Crystal & Symmetry & Functional & Remark & Result & measured \\
\hline
Cs2S & P6_3/mmc & HSE06+D3 & - & mean atomic volume 42.3 A^3/atom & Cs2S (Pnma): volume 39.93 Å³/atom (diffraction) \\
ThSbAs & P4/nmm & r2SCAN+rVV10 & - & calculated density 8.98 g/cm³; formation energy with respect to competing phases -24 meV per atom; cohesive energy (E_coh) 5.24 eV atom⁻¹; DOS at E_F 0.26 per eV per atom & - \\
CrLiSe2 & P-3m1 & HSE06 hybrid DFT & - & calculated minimum direct energy gap 2.06 eV & - \\
delta-GaSe & P6_3mc & HSE06 hybrid DFT & - & calculated minimum direct energy gap 1.87 eV & GaSe (P63mc): band gap 3.0 eV (film, 2 layers, 77 K, scanning tunnelling spectroscopy) \\
Au4Yb3 & R-3 & r2SCAN meta-GGA & - & calculated bandgap energy 0.00 eV & - \\
VAg3Se4 & P-43m & DFT (PBE) & - & mean atomic volume 29.9 A^3/atom & - \\
Mn3Cu3SiAs2 & P-62m & r2SCAN meta-GGA & - & formation energy from the elements -0.19 eV atom⁻¹ & - \\
VNaRbSe3 & C2/c & HSE06 hybrid DFT & - & calculated minimum direct energy gap 1.62 eV & - \\
fresnoite-type V3Rb2O8 & - & r2SCAN+U & the magnetic order is undecided & maximum local magnetic moment 0.66 Bohr magnetons; magnetisation μ_0M 0.05 T; energy gain of the FM state over the most stable alternative spin configuration 0.0 meV per magnetic atom & - \\
MnNaP & P4/nmm & r2SCAN meta-GGA & - & calculated minimum direct energy gap 1.71 eV & - \\
CsSc(SO4)2 & P-3 & r2SCAN meta-GGA & - & calculated bandgap energy 5.24 eV & - \\
PtSrSi & P2_13 & r2SCAN meta-GGA & - & calculated density 7.48 g/cm³; formation energy with respect to competing phases -153 meV per atom; cohesive energy (E_coh) 5.14 eV atom⁻¹; DOS at E_F 0.17 per eV per atom & - \\
Ir2Lu & I4/mmm & DFT (PBE) & - & mean atomic volume 18.6 A^3/atom & Ir2Lu (Fd-3m): volume 17.25 Å³/atom (diffraction) \\
AgLa2RbSe4 & R-3m & r2SCAN meta-GGA & - & formation energy from the elements -1.77 eV atom⁻¹ & - \\
BiLa3Se3 & R3c & r2SCAN+rVV10 & - & mean atomic volume 28.4 A^3/atom & - \\
As3S6I & P1 & r2SCAN+D4 & - & mean atomic volume 28.6 A^3/atom & - \\